First-principles data

With r2SCAN+rVV10, we obtain for MgAl2As2Se in #31 a bulk modulus of 67 GPa.
Measurements on BaZr4(PO4)6 (R-3) find a volume of 14.77 Å³/atom (diffraction). With r2SCAN, we obtain for NZP-type BaZr4(PO4)6 an average volume per atom of 15.0 Å³/atom.
With Boltzmann equation in PET-MAD, on a structure that the potential relaxed and DFT didn't, we obtain for Ba8Sr2PtV6O24 in #147 (temperature: 300) a mean frequency-normalised phonon linewidth at room temperature from MLIP-based Boltzmann transport of 12.37 %.
Calculations on CuMgAuSiTe4 in I-4 with HSE06+D3 yield a computed bandgap energy of 1.46 eV.
Calculations on LiAlP2S6 in #146 with HSE06+D3 yield a net magnetization of 0.00 μB per atom.
Calculations on FeNiB2 in #31 with r2SCAN yield an average volume per atom of 7.9 Å³/atom.
With r2SCAN, we obtain for MgNb6In2 in #139 a bulk modulus of 113 GPa.
With r2SCAN+rVV10, we obtain for Be4GeTe5 in #156 a G of 38 GPa and an elastic modulus of 92 GPa.